Simulation summary

Calculations on Mn2CrBrCl5 [Pmn21] with r2SCAN+U+rVV10 yield a cell volume per atom of 22.8 Å3/atom.

Calculations on CaAuP [P63/mmc] with DFT-PBEsol yield a cell volume per atom of 20.2 Å3/atom. In the lab, it shows a volume of 20.47 Å³/atom (diffraction).

With r2SCAN+rVV10, we obtain for KNaB2S4 [P-1] a cell volume per atom of 20.0 Å3/atom.

With DFT (r2SCAN), we obtain for ZrSnB2 [P3m1] a cell volume per atom of 14.5 Å3/atom.